DFT results

## RbK5Br6 (space group C2/m)
DFT (PBEsol) results
lowest zone-centre optic mode frequency (negative when imaginary): 54.33 cm-1

## trigonal MgZn2O3 (space group P-3m1)
DFT (PBE) results
cell volume per atom: 10 Å^3/atom

## trigonal ordered Mg0.5Zn0.5O (space group P3m1), under biaxial strain of +1.5% in the (0001) plane
DFT (PBE) results
computed band gap: 1.7 eV
experiment: Mg0.5Zn0.5O (alloy, P63mc): band gap = 4.5 eV (film)

## ZnSnPAs (space group Pmm2), +1% uniaxial strain along [010]
PET-OMat-S (machine-learned potential) results
remark: without LO-TO splitting
highest Γ-point phonon frequency: 299 cm-1

## trigonal ordered In0.25Ga0.75S (space group P3m1), under biaxial strain of +2% in the (0001) plane
r2SCAN+D3(BJ) results
cell volume per atom: 23 Å^3/atom

## rhombohedral ordered Ta0.5Nb0.5Co2 (space group R-3m), ferromagnetically ordered
DFT (PBEsol) results
net spin moment: 0.1 μB per atom

## Fe7CoPdNi5 (space group P4mm)
MACE-MPA-0 (machine-learned potential) results
formation energy from the elements: 0.0 eV atom⁻¹

## rhombohedral BFO, uniaxial [0001] strain of +1%
DFT (r2SCAN) results
remark: not the ground state
a: 5.590 Å
lattice constant c: 14.12 Å
crystallographic density D_x: 8.157 g/cm^3
mean nearest-neighbour (NN) spacing: 2.009 Å
min. Fe–1NN distance: 1.941 Å
d_max from Fe to its first coordination shell: 2.181 Å
experiment: unstrained BiFeO3 (R3c): density = 8.38 g/cm³ (bulk); unstrained BiFeO3 (rhombohedral perovskite, R3c): a = 5.581, c = 13.876 Å (298 K)

## trigonal Al6P2NAs3 (space group P31m), keeping the Ga6P2NAs3 lattice
DFT (PBE) results
computed band gap: 0.6 eV

## AlB2-type tantalum diboride (space group P6/mmm)
r2SCAN+rVV10 results
single-crystal elastic constant C13: 210.2 GPa
single-crystal elastic constant C33: 472.7 GPa
single-crystal elastic constant C44: 219.2 GPa
Poisson's ratio (Hill): 0.235
polycrystalline longitudinal elastic wave velocity v_l: 6.946 km/s
polycrystalline transverse sound velocity: 4.091 km/s

## monoclinic Ag2MnC2O6 (space group P2_1/c)
DFT (r2SCAN) results
net spin moment: 0.0 μB per atom

## cubic ordered Ta0.5Nb0.5V2 (space group F-43m), keeping the TaNbCr4 lattice
DFT (PBEsol) results
DOS within ~0.2 eV of E_F: 1.328 states/eV per atom

## trigonal dimagnesium plumbide (space group P-3m1)
EAM (force field) results
remark: doubtful: it relaxed to a cell whose proportions differ from the given one's by over 8%
Hill shear modulus: 13.48 GPa
polycrystalline Young's modulus (Hill): 36.13 GPa
single-crystal elastic constant C11: 60.92 GPa
single-crystal elastic constant C12: 29.75 GPa
single-crystal elastic constant C13: 23.62 GPa
single-crystal elastic constant C33: 62.97 GPa
experiment: Mg2Pb (Fm-3m): shear modulus = 28.3 GPa, Young's modulus = 68.2 GPa

## tetragonal ordered Cd0.5Zn0.5O (space group P-4m2)
PET-MAD-S 1.6 (machine-learned potential) results
remark: without LO-TO splitting
highest Γ-point phonon frequency: 503 cm-1

## orthorhombic B2Al3AsSb4 (space group Imm2)
MACE-MPA-0 (machine-learned potential) results
Debye temperature (elastic): 258.4 K

## rhombohedral yttrium orthoscandate (space group R-3c), under an applied pressure of 4.5 GPa
DFT (r2SCAN) results
relative volume change: -2.614 %